Computed values

Q: What does HSE06 give for tetragonal ScTe (scandium monotelluride) [P4/nmm]?
A: The atomic volume is 25.5 Å3/atom.
Experimentally, ScTe (P63/mmc) has a volume of 24.71 Å³/atom (293 K, diffraction).

Task: estimate the PBEsol result for orthorhombic SiGa [Amm2].
Answer: atomic volume 16.4 Å3/atom

Task: estimate the PBEsol result for monoclinic Sr<sub>2</sub>Pd<sub>2</sub>Mn<sub>2</sub>Si<sub>3</sub>Ge [C2].
Answer: atomic volume 18.0 Å3/atom

Task: estimate the r²SCAN result for monoclinic In<sub>2</sub>SbP [Cm].
Answer: atomic volume 30.2 Å3/atom

Task: estimate the HSE06 result for LaScCo4Ni2C2 [I4/mmm].
Answer: atomic volume 11.8 Å3/atom

Task: estimate the vdW-DF result for cubic LiAgIn<sub>2</sub> [Fm-3m].
Answer: atomic volume 22.2 Å3/atom

Q: What does PBEsol give for tetragonal MgSc<sub>3</sub>Cu<sub>2</sub> [P4/mmm]?
A: The atomic volume is 18.7 Å3/atom.

Q: What does SevenNet-l3i5 (machine-learned potential) give for rhombohedral MgCdZnMoO<sub>6</sub> [R3]?
A: The atomic volume is 11.8 Å3/atom.

Q: What does rSCAN give for RbK2NaI4 [P2/m]?
A: The atomic volume is 43.6 Å3/atom.

Q: What does PET-OMAD-S (machine-learned potential) give for orthorhombic CaBe [Pmma]?
A: The atomic volume is 25.2 Å3/atom.

Task: estimate the r²SCAN result for HfZr3Pd2 [P4mm] (at 8 GPa).
Answer: atomic volume 18.8 Å3/atom

Q: What does PBEsol give for CuGaSeS [Cc]?
A: The atomic volume is 19.8 Å3/atom.

Q: What does PBEsol give for rhombohedral GaAl<sub>3</sub>BP<sub>5</sub> [R3m]?
A: The atomic volume is 18.6 Å3/atom.

Q: What does PET-MAD-S 1.6 (machine-learned potential) give for Mg3CdSSeTe2 [Cm] (at 3 GPa)?
A: The atomic volume is 27.5 Å3/atom.

Q: What does LDA give for hexagonal PbTe (lead telluride) [P6<sub>3</sub>/mmc] (+2.4% equibiaxial strain in (11-20))?
A: The atomic volume is 33.3 Å3/atom.
As measured, unstrained PbTe (Fm-3m) has a volume of 33.36 Å³/atom (120 K, diffraction).

Task: estimate the PBEsol result for tetragonal TiNb<sub>2</sub>Fe<sub>2</sub>Pd [I4mm].
Answer: atomic volume 14.1 Å3/atom